DD-RSH-CAM with spin-orbit coupling gives CuGa2AsS2 [I-4m2] a calculated excess of the least direct gap over the band gap by DD-RSH-CAM of 0.00 eV.
In the lab, Zn2SiO4 (R-3) shows a volume of 12.46 Å³/atom (diffraction). r2SCAN+rVV10 gives Zn₂SiO₄-II a volume of 11 Å³/atom.
r2SCANh predicts that Sr₇Mg₁₆CuP₁₆ [No. 8] has a formation energy of -1.0 eV/atom.
r2SCAN predicts that the Na interstitial (Naᵢ) in La₂MgRuO₆ [No. 148] has a binding energy of one added Na atom of -2.54 eV, a voltage for one added Na atom of -2.54 V, a volume that one added Na atom takes up of 17.8 Å³ and a change of the cell's net moment with one Na atom added of -1 μB.
the study of a defect in DD-RSH-CAM (with r2SCAN's lattice and size correction) gives the S interstitial (Sᵢ) in zinc-blende SiC a defect's donor level by DD-RSH-CAM, below the conduction-band bottom of 1.45 eV and a defect's deepest level by DD-RSH-CAM, from the nearer band edge of 1.01 eV.
As measured, BaAuSb (P63/mmc) has a volume of 30.23 Å³/atom (diffraction). r2SCAN predicts that BaAuSb [No. 194] has a volume of 31 Å³/atom.
r2SCAN predicts that BaAu₂O₄ [No. 88] has a formation energy of -1.2 eV/atom.
PBEsol predicts that orthorhombic Cu₃Ge has a volume of 12 Å³/atom.